Calculated properties

r2SCAN predicts that hexagonal YCu2 (No. 191) has an average volume per atom of 18 A^3/atom. Experiment gives YCu2 (Imma) a volume of 18.07 Å³/atom (diffraction).
r2SCAN+rVV10 predicts that Rb2KLuBr6 (P21/c) has an average volume per atom of 34 A^3/atom.
r2SCAN gives monoclinic RuOF3 (No. 9) an average volume per atom of 13 A^3/atom.
r2SCAN+U+rVV10 gives rutile FeF2 (P42/mnm) an average volume per atom of 12 A^3/atom. In experiments on it, the volume is 12.17 Å³/atom (diffraction).
r2SCAN gives hexagonal LiLaSi (No. 194) an average volume per atom of 23 A^3/atom.
r2SCAN+rVV10 gives tetragonal Rb2AgGaBr6 (No. 87) an average volume per atom of 30 A^3/atom.
r2SCAN predicts that orthorhombic Ti2NiP2 (No. 31) has an average volume per atom of 14 A^3/atom.
PBE gives triclinic Li3IrO4 (No. 2) an average volume per atom of 9 A^3/atom.
optB86b-vdW gives monoclinic BaSb2 (No. 11) an average volume per atom of 35 A^3/atom.
r2SCAN gives rhombohedral CaMg2FeNi8 (No. 166) an average volume per atom of 13 A^3/atom.
rev-vdW-DF2 predicts that orthorhombic NaOs2O2Br6 (No. 71) has an average volume per atom of 23 A^3/atom.
PBE predicts that CrOsCu (P-3m1) has an average volume per atom of 13 A^3/atom.
r2SCAN gives orthorhombic Ba2InBSe5 (No. 25) an average volume per atom of 31 A^3/atom.
PBE predicts that TiSi2 (I41/amd) has an average volume per atom of 14 A^3/atom. In experiments on TiSi2 (Fddd), the volume is 14.14 Å³/atom (diffraction).
r2SCAN+rVV10 gives cubic rubidium hexabromostannate(IV) an average volume per atom of 33 A^3/atom.
PBE gives hexagonal VIr3 (No. 194) an average volume per atom of 14 A^3/atom. Measurements on VIr3 (Pm-3m) find a volume of 13.83 Å³/atom (diffraction).
r2SCAN+U gives monoclinic FeCrO2(OH)2 (No. 6) an average volume per atom of 8 A^3/atom.
r2SCAN gives tetragonal CsGa4As3Se2 (No. 115) an average volume per atom of 26 A^3/atom.
HSE06 gives zinc metasilicate ilmenite an average volume per atom of 9 A^3/atom. As measured, ZnSiO3 (C2/c) has a volume of 11.05 Å³/atom (diffraction).
r2SCAN predicts that LaNi3CuZn (P-6m2) has an average volume per atom of 15 A^3/atom.
PBE predicts that hexagonal Rb2OsO5 (No. 194) has an average volume per atom of 21 A^3/atom.
r2SCAN predicts that orthorhombic BaS·8H2O (No. 38) has an average volume per atom of 8 A^3/atom.
PBEsol predicts that triclinic Na2(NO2)(NO3) (No. 1) has an average volume per atom of 14 A^3/atom.
r2SCAN gives orthorhombic SrCaMo2O6 (No. 26) an average volume per atom of 12 A^3/atom.